Calculated properties

We ran r2SCAN meta-GGA on the (110) ordered PbSe0.5Te0.5 surface (P2/m) (7.7 Å thick) and found that its calculated smallest valence-to-conduction band gap at the same k-point is 1.165 eV. Experimentally, bulk PbSe0.5Te0.5 (alloy, Fm-3m) has a band gap of 0.3 eV (300 K, optical gap).
We ran r2SCAN meta-GGA on the (11-20) HfZr2S6 surface (P-3m1) (4.7 Å thick) and found that its calculated smallest valence-to-conduction band gap at the same k-point is 0.898 eV.
When a thin film exposing the (110) face of BaInTaO5 (~11 Å thick, indexed on the ordered crystal's axes) is calculated with HISS, the calculated smallest valence-to-conduction band gap at the same k-point is 5.052 eV.
We ran HISS on BaVAsO6 (P312) and found that its calculated smallest valence-to-conduction band gap at the same k-point is 3.649 eV and its harmonic mean of the directional hole effective masses is 2.155 m0.
We ran DFT-LDA on the (11-20) SrBi2O6 surface (P-31m) (11.2 Å thick) and found that its calculated smallest valence-to-conduction band gap at the same k-point is 0.769 eV.
When the (11-20) surface of YTlSSe (P63mc) (10.1 Å film) is calculated with HSE06 hybrid DFT, the calculated smallest valence-to-conduction band gap at the same k-point is 2.549 eV.
We ran PBEsol+D3 on BaHOBr (Pnma) and found that its calculated smallest valence-to-conduction band gap at the same k-point is 4.158 eV.
When a sheet of GaSe2 (P-1) (1 layer) is calculated with HSE06+D3, the calculated smallest valence-to-conduction band gap at the same k-point is 1.617 eV and the harmonic mean of the directional hole effective masses is 1.661 m0.
We ran HISS+SOC on the (100) surface of Al5P4Sb (I-4) (13.3 Å film) and found that its calculated smallest valence-to-conduction band gap at the same k-point is 1.894 eV.
We ran DFT (PBEsol) on Y2Se3 (C2/c) and found that its calculated smallest valence-to-conduction band gap at the same k-point is 1.232 eV.
When the (001) surface of KAuS3 (C2/c) (3.4 Å film) is calculated with HSE06 hybrid DFT, the calculated smallest valence-to-conduction band gap at the same k-point is 3.281 eV.
When the (101) TlSe-type KInS2 surface (12.6 Å thick) is calculated with HSE06 hybrid DFT, the calculated smallest valence-to-conduction band gap at the same k-point is 3.209 eV.
We ran r2SCAN meta-GGA on the (101) surface of Ra2TeH2 (I4/mmm) (8.5 Å film) and found that its calculated smallest valence-to-conduction band gap at the same k-point is 2.347 eV.
We ran DFT-LDA on the (010) ZnGePAs surface (Cc) (15.7 Å thick) and found that its calculated smallest valence-to-conduction band gap at the same k-point is 0.917 eV.
When the (010) Bi3AsS3 surface (P21/m) (6.2 Å thick) is calculated with HISS, the calculated smallest valence-to-conduction band gap at the same k-point is 0.509 eV.
We ran HSE06 hybrid DFT on the (100) CaInO2Cl surface (C2/m) (21.6 Å thick) and found that its calculated smallest valence-to-conduction band gap at the same k-point is 3.371 eV.
We ran DFT-LDA on ZrSnS4 (Pmc21) (remark: doubtful: the gap is so narrow that the bands may be crossed or inverted) and found that its calculated smallest valence-to-conduction band gap at the same k-point is 0.643 eV.
When the (010) surface of ScNbCo2Sb2 (Pmn21) (8.4 Å film) is calculated with evGW0@PBEsol (remark: doubtful: the gap is so narrow that the bands may be crossed or inverted), the calculated smallest valence-to-conduction band gap at the same k-point is 0.037 eV.
We ran HSE06 hybrid DFT on the (100) CaNiO3 surface (I4/mcm) (5.0 Å thick) (remark: doubtful) and found that its calculated smallest valence-to-conduction band gap at the same k-point is 0.593 eV.
We ran HISS on a nanosheet of Ti2SnPtSe8 (C2/m) (1-layer) and found that its calculated smallest valence-to-conduction band gap at the same k-point is 1.286 eV.
We ran DFT (PBEsol) on AgBiSF2 (Cmcm) and found that its calculated smallest valence-to-conduction band gap at the same k-point is 2.596 eV.
We ran HSE12s on YP5 (yttrium pentaphosphide) (P21/m) and found that its calculated smallest valence-to-conduction band gap at the same k-point is 1.305 eV.
When the (100) Rb2MgClBr3 surface (Immm) (7.5 Å thick) is calculated with DFT (PBEsol), the calculated smallest valence-to-conduction band gap at the same k-point is 3.749 eV.
When the (001) Ba2TaN3 surface (C2/c) (13.2 Å thick) is calculated with DFT (PBEsol), the calculated smallest valence-to-conduction band gap at the same k-point is 1.980 eV.
We ran PBEsol+D3 on a nanosheet of CdCl2-type cadmium(II) bromide (2 ML) and found that its calculated smallest valence-to-conduction band gap at the same k-point is 3.025 eV. Experimentally, bulk CdBr2 (R-3m) has an optical gap of 4.96 eV (lowest exciton absorption band).
We ran sX-LDA on a thin film exposing the (100) face of ordered Cs0.6Rb0.4I (~8 Å slab cut parallel to {211} of the cubic parent structure, with Na occupying the outermost Cs sites) and found that its calculated smallest valence-to-conduction band gap at the same k-point is 4.224 eV.
We ran r2SCAN+rVV10 on the (010) surface of CsBr3 (cesium tribromide) (Pnma) (16.4 Å thick) and found that its calculated smallest valence-to-conduction band gap at the same k-point is 2.450 eV.
When the (110) surface of AgAt (silver astatide) (F-43m) (14.1 Å thick) is calculated with r2SCAN+D3(BJ) (remark: doubtful: the cells may differ in a second way, such as a distortion that only some of them made, so their differences needn't come from the stated change), the calculated smallest valence-to-conduction band gap at the same k-point is 1.231 eV.
When the (010) SrLaCuSe3 surface (P21/m) (8.2 Å thick) is calculated with SG4, the calculated smallest valence-to-conduction band gap at the same k-point is 1.568 eV.
When the (110) surface of Sr2P2O7 (strontium diphosphate) (C2/m) (11.4 Å thick) is calculated with HSE06 hybrid DFT, the calculated smallest valence-to-conduction band gap at the same k-point is 5.648 eV.
When the (110) surface of Li4UO5 (I4/m) (18.9 Å film) is calculated with DFT (PBEsol), the calculated smallest valence-to-conduction band gap at the same k-point is 2.077 eV.
We ran DFT (PBEsol) on GaAl4N5 (I-4) and found that its calculated smallest valence-to-conduction band gap at the same k-point is 3.543 eV.